{"compound": "Co3Rh", "space_group": "Pm-3m", "method": "PBEsol", "Debye characteristic temperature from elastic data [K]": 487.9}
{"compound": "PtNO2F6", "space_group": "Cmmm", "system": "external pressure of 4.5 GPa", "method": "HSE06+D3(BJ)", "maximum local spin moment [μ_B]": 0.489}
{"compound": "VNb3Ta2", "space_group": "R-3m", "method": "r2SCAN", "remark": "without LO-TO splitting", "highest Γ-point phonon frequency [cm-1]": 360}
{"compound": "LaPtSn", "space_group": "P-6m2", "system": "-3.6% biaxial strain in the (11-20) plane", "method": "WC", "electronic DOS in a window of about ±0.2 eV centered on the Fermi energy [states/eV per atom]": 0.471, "mean magnitude of the group velocity on the Fermi surface [10⁵ m/s]": 4.483}
{"compound": "Sn2ZrHfS8", "space_group": "C2/m", "method": "MACE-MPA-0 (machine-learned potential)", "formation energy per atom [eV per atom]": -0.93}
{"compound": "alpha-AuTi", "method": "PET-OMAD-S (machine-learned potential)", "remark": "without LO-TO splitting", "highest Γ-point phonon frequency [cm-1]": 282}
{"compound": "BaSe", "space_group": "P63/mmc", "method": "r2SCAN", "remark": "without LO-TO splitting", "highest Γ-point phonon frequency [cm-1]": 153, "measured": "BaSe (Fm-3m): highest zone-centre phonon 100 cm⁻¹ (infrared reflection TO mode)"}
{"compound": "ZnMoNbTi", "space_group": "P4mm", "system": "uniaxial [001] strain of -2%", "method": "PET-OMat-S (machine-learned potential)", "average volume per atom [Å^3/atom]": 16.2}
{"compound": "Mg3ZnSi2O8", "space_group": "R-3m", "system": "on the lattice of Mg3ZnGe2O8", "method": "HSE06+BSE", "refractive index at λ = 589 nm from the Bethe–Salpeter equation": 1.803}
{"compound": "MgSc2O4", "space_group": "Fd-3m", "method": "LAK", "theoretical bandgap energy [eV]": 4.62}
{"compound": "CsSrSb", "space_group": "P4/nmm", "method": "r2SCAN", "lattice parameter along the a axis [Å]": 5.728, "lattice constant c [Å]": 8.888, "density ρ [g/cm^3]": 3.898, "average nearest-neighbor distance [Å]": 3.519}
{"compound": "alpha-Ga2O3", "space_group": "R-3c", "method": "optB88-vdW", "theoretical minimum vertical band gap [eV]": 2.363, "measured": "smallest direct gap 5.32 eV (corundum)"}
{"compound": "WO3", "space_group": "P-421m", "system": "-1.5% isotropic strain within the (001) plane", "method": "MACE-MPA-0 (machine-learned potential)", "E_strained − E_unstrained [meV/atom]": 7.253, "average in-plane normal stress (+ tensile, − compressive) [GPa]": -6.092}
{"compound": "AgCo7", "space_group": "Fm-3m", "system": "cell parameters taken from Co7Cu", "method": "LDA (VWN)", "net magnetic moment μ [Bohr magnetons per atom]": 1.38}
{"compound": "Zn3CaO4", "space_group": "Pm-3m", "method": "LDA", "B0 [GPa]": 177}
{"compound": "KGeAs", "space_group": "P3m1", "method": "SCAN+rVV10", "theoretical minimum vertical band gap [eV]": 0.469}
{"compound": "LaH2Br", "space_group": "R-3m", "system": "at 6 GPa", "method": "LDA", "average volume per atom [Å^3/atom]": 15.7}
{"compound": "Al3NP2", "space_group": "P-4m2", "method": "r2SCAN", "lattice parameter along the a axis [Å]": 3.626, "lattice constant c [Å]": 15.02, "density ρ [g/cm^3]": 2.638, "average nearest-neighbor distance [Å]": 2.164, "d_min(N–first shell) [Å]": 2.014, "largest N–ligand distance in the first coordination shell [Å]": 2.019}
{"compound": "RbAlSiO4", "space_group": "I-4", "system": "on the lattice of KAlSiO4", "method": "revTPSS", "theoretical minimum vertical band gap [eV]": 5.121}
{"compound": "SnGe2Si5", "space_group": "I-42m", "method": "r²SCAN50", "average volume per atom [Å^3/atom]": 21.8}
{"compound": "Al5CoTi", "space_group": "P4/mmm", "method": "PET-OMat-S (machine-learned potential)", "formation energy per atom [eV per atom]": -0.44}
{"compound": "Cd2ZnSeTe2", "space_group": "I-4m2", "method": "rev-vdW-DF2", "average volume per atom [Å^3/atom]": 31.7}
{"compound": "CuAuZnGeS4", "space_group": "I-4", "method": "HSE06", "theoretical bandgap energy [eV]": 1.55}
{"compound": "hexagonal BN", "system": "external pressure of 6 GPa", "method": "PBEsol on HSE06 bands + spin-orbit coupling", "μn (directional avg., T = 300 K) [cm² V⁻¹ s⁻¹]": 26.63, "basal-plane electron mobility at room temperature [cm² V⁻¹ s⁻¹]": 37.46, "electron mobility parallel to c at room temperature [cm² V⁻¹ s⁻¹]": 4.977, "one-third of the trace of the hole mobility tensor at room temperature [cm² V⁻¹ s⁻¹]": 129.9, "hole mobility perpendicular to the c axis at room temperature [cm² V⁻¹ s⁻¹]": 166.7, "c-axis hole mobility at room temperature [cm² V⁻¹ s⁻¹]": 56.51, "measured": "BN (hexagonal (h-BN), P63/mmc) at ambient pressure: hole mobility 20 cm²/(V s); BN (hexagonal, P63/mmc) at ambient pressure: electron mobility 50 cm²/(V s)"}